{"formula": "chalcopyrite CdSiAs₂", "case": "biaxially strained by -2.25% in the (100) plane", "xc": "PET-OMat-S (machine-learned potential)", "average volume per atom [Å3/atom]": 24.2}
{"formula": "Zr₆GaN", "sg": "R3̄", "xc": "r²SCAN", "average volume per atom [Å3/atom]": 19.8}
{"formula": "Ba2PbBi2", "sg": "Cmc21", "xc": "r²SCAN", "average volume per atom [Å3/atom]": 41.5}
{"formula": "orthorhombic NdGaO₃", "case": "biaxially strained by +3% in the (001) plane", "xc": "MACE-MPA-0 (machine-learned potential)", "average volume per atom [Å3/atom]": 12.4, "expt.": "unstrained NdGaO3 (Pnma): volume 11.44 Å³/atom (diffraction)"}
{"formula": "ordered MoPtSe₃.₅Te₀.₅", "sg": "P3m1", "xc": "rev-vdW-DF2", "average volume per atom [Å3/atom]": 21.8}
{"formula": "SrTiNiAs₂", "sg": "C2", "xc": "MACE-MPA-0 (machine-learned potential)", "average volume per atom [Å3/atom]": 20.5}
{"formula": "PdAu", "sg": "R3̄m", "xc": "PBEsol", "average volume per atom [Å3/atom]": 15.9}
{"formula": "ordered In₀.₅Ga₀.₅N", "sg": "R3̄m", "xc": "LDA", "average volume per atom [Å3/atom]": 10.7}
{"formula": "Sn₂Si₅C", "sg": "I4̄", "case": "biaxially strained by +2.4% in the (001) plane", "xc": "GFN1-xTB (tight binding)", "average volume per atom [Å3/atom]": 20.6}
{"formula": "AlB₂", "sg": "P6/mmm", "case": "under uniaxial strain of +2% in the [112̄0] direction", "xc": "optB86b-vdW", "average volume per atom [Å3/atom]": 8.7}
{"formula": "HfTiCu", "sg": "Cmmm", "xc": "PET-OMat-S (machine-learned potential)", "average volume per atom [Å3/atom]": 17.1}
{"formula": "PbGe₄SiN₈", "sg": "I4̄", "xc": "HSE06", "average volume per atom [Å3/atom]": 11.8}
{"formula": "Mo₆Co", "sg": "R3̄m", "case": "under an applied pressure of 1.5 GPa", "xc": "PBEsol", "average volume per atom [Å3/atom]": 14.7}
{"formula": "PbMgSe₂", "sg": "Pmmn", "xc": "LDA", "average volume per atom [Å3/atom]": 27.0}
{"formula": "SrAuBi", "sg": "P6₃/mmc", "xc": "PET-OMat-S (machine-learned potential)", "average volume per atom [Å3/atom]": 30.6, "expt.": "volume 28.80 Å³/atom (diffraction)"}
{"formula": "CrB-type VB", "sg": "Cmcm", "xc": "mBEEF", "average volume per atom [Å3/atom]": 8.9, "expt.": "volume 9.43 Å³/atom (diffraction)"}
{"formula": "CaAsO₃", "sg": "R3̄", "xc": "PBEsol", "average volume per atom [Å3/atom]": 11.5}
{"formula": "Sc4CoPd2Zn", "sg": "R-3m", "xc": "HSE06", "average volume per atom [Å3/atom]": 17.5}
{"formula": "C4H12CuN2O4", "sg": "P21/c", "case": "at 2 GPa", "xc": "SevenNet-0+D3(BJ) (machine-learned potential)", "average volume per atom [Å3/atom]": 7.6, "expt.": "C4H12CuN2O4 (P21/c) at ambient pressure: volume 8.71 Å³/atom (295 K, diffraction)"}
{"formula": "Ta₂MnPd₉", "sg": "I4/mmm", "case": "under uniaxial strain of -2.4% in the [100] direction", "xc": "PBEsol", "remark": "not the ground state", "average volume per atom [Å3/atom]": 14.6}
{"formula": "OsPt₄Ni₃", "sg": "I4/mmm", "xc": "BEEF-vdW", "remark": "doubtful", "average volume per atom [Å3/atom]": 14.0}
{"formula": "Hf₂BiSb₃", "sg": "Fmm2", "xc": "MACE-MPA-0 (machine-learned potential)", "average volume per atom [Å3/atom]": 24.6}
{"formula": "Pt₂CuAl", "sg": "P4/mmm", "xc": "SevenNet-0 (machine-learned potential)", "average volume per atom [Å3/atom]": 14.2}
{"formula": "Ti₂CuAl", "sg": "Pmmm", "case": "biaxially strained by +3% in the (001) plane", "xc": "EAM (force field)", "remark": "doubtful: it relaxed to a cell whose proportions differ from the given one's by over 8%", "average volume per atom [Å3/atom]": 16.6}